Benchmark for BaNd2ZnS5 (I4/mcm)

### Volume
| source | value | notes |
|---|---|---|
| r2SCANh | 23.56 Å³/atom | calculated |
| r²SCAN | 23.58 Å³/atom | calculated |
| GGA-PBE | 23.8 Å³/atom | calculated |
| measured | 23.24 Å³/atom | diffraction |